Calculated properties

r2SCAN meta-GGA gives Ta$_6$NiRu (Pm$\bar{3}$, No. 200) a g(E$_F$) of 0.63 per eV per atom.
HSE06 hybrid DFT gives Li2Ba2US5 (C2/m) a calculated direct band gap of 2.36 eV.
r2SCAN meta-GGA predicts that Mn$_4$CuZnC$_2$ (P$\bar{6}$m2, No. 187) has a net magnetic moment μ of 1.3 μB per atom.
r2SCAN meta-GGA gives Sr$_2$CuZn$_6$Al (R$\bar{3}$m, No. 166) a minimum copper–zinc bond distance d$_{min}$ of 2.35 Å, a minimum zinc–aluminum bond distance d$_{min}$ of 2.58 Å and a minimum strontium–zinc bond distance d$_{min}$ of 3.31 Å.
r2SCAN meta-GGA gives IrCu5Al6 (Immm) a volume-normalised absorption cross-section of a small spherical particle in water over 400–700 nm of 13 μm²/μm³ and a volume-normalised absorption cross-section of a small spherical particle in water over 700–1350 nm of 4.1 μm²/μm³.
r²SCAN+U+rVV10 gives Fe3(O2)4(PO4)2 (P-1) a C$_{45}$ of 1.7 GPa, a C$_{46}$ of 2.8 GPa and a C$_{56}$ of 0.9 GPa.
r²SCAN+U gives TlFe$_2$SnO$_6$ (P1, No. 1) a total spin magnetic moment with spin-orbit coupling of 0.99 μB per formula unit.
r2SCAN meta-GGA predicts that NaSrCd$_2$F$_8$ (Pmmm, No. 47) has a Cd atomic magnetic moment μ(Cd) of 0.05 μ_B.
r²SCAN+rVV10 gives Rb$_3$Bi$_5$Cu$_2$S$_{10}$ (Pnnm, No. 58) a volume of 26 Å^3/atom. In the lab, Rb3Bi5Cu2S10 (Pnnm) shows a volume of 26.41 Å³/atom (diffraction).
r2SCAN meta-GGA gives Ti$_6$SiC$_4$ (Cmcm, No. 63) a Fermi-level DOS projected onto Ti 3d orbitals (per eV per Ti atom) of 0.48, a Fermi-level DOS projected onto Si 3p orbitals (per eV per Si atom) of 0.10 and a Fermi-level DOS projected onto C 2p orbitals (per eV per C atom) of 0.049.
HSE06 hybrid DFT predicts that Sc$_6$RhO$_{12}$ (R$\bar{3}$, No. 148) has a calculated bandgap energy of 1.4 eV.
r²SCAN+U gives Li$_4$Fe$_2$Ti$_3$V$_3$O$_{16}$ (P1, No. 1) a J$_s$ of 0.21 T.